At the r²SCAN+U level, lead manganese chromium oxide (Pb2Mn2CrO9) [P-1, No. 2] shows a volume of 13.1 Å³/atom. Experiment gives it a volume of 12.99 Å³/atom (diffraction).

According to r²SCAN+rVV10, Rb2Mg3GeP4 [C222, No. 21] has a volume of 25.2 Å³/atom.

According to r²SCAN, the Pd-Ag-Ga compound Pd2AgGa6 [C2/m, No. 12] has a volume of 16.8 Å³/atom.

At the r²SCAN+rVV10 level, Fr4Sb2Se5 [Cm] shows a volume of 44.5 Å³/atom.

According to r²SCAN+rVV10, lithium zinc indium bromide (LiZnIn2Br5) [Cmc21, No. 36] has a volume of 28.7 Å³/atom.

At the r²SCAN+U level, Cr2Si2O7 [C2/m, No. 12] shows a volume of 10.5 Å³/atom.

According to r²SCAN+rVV10, C7H12ClCuN5O6 [P-1] has a volume of 9.4 Å³/atom.

At the r²SCAN+U level, uranium neptunium chloride (UNpCl6) [R-3, No. 148] shows a volume of 31.7 Å³/atom.

At the r²SCAN level, the Cu-Au-Ga compound Cu2Au5Ga [I4/mmm, No. 139] shows a volume of 15.9 Å³/atom.

At the r²SCAN+rVV10 level, the Mg-Bi compound MgBi [C2/m, No. 12] shows a volume of 26.9 Å³/atom.

According to r²SCAN, the Ca-Pt-Zn-In compound Ca2Pt4Zn3In [P-4m2, No. 115] has a volume of 19.2 Å³/atom.

According to r²SCAN, the Mg-Cu-Au compound Mg3CuAu2 [Cmmm, No. 65] has a volume of 16.8 Å³/atom.

According to r²SCAN, Cs2As2H5 [Cc, No. 9] has a volume of 22.7 Å³/atom.

According to r²SCAN, the Sr-Pt-Zn-In compound SrPt2ZnIn [I-4m2, No. 119] has a volume of 21.4 Å³/atom.

At the r²SCAN level, sodium chromium uranium selenide (Na3Cr2USe6) [C2/m, No. 12] shows a volume of 22.8 Å³/atom.

According to r²SCAN, the Mg-Zr-Ru compound MgZr5Ru4 [P4/mmm, No. 123] has a volume of 18.2 Å³/atom.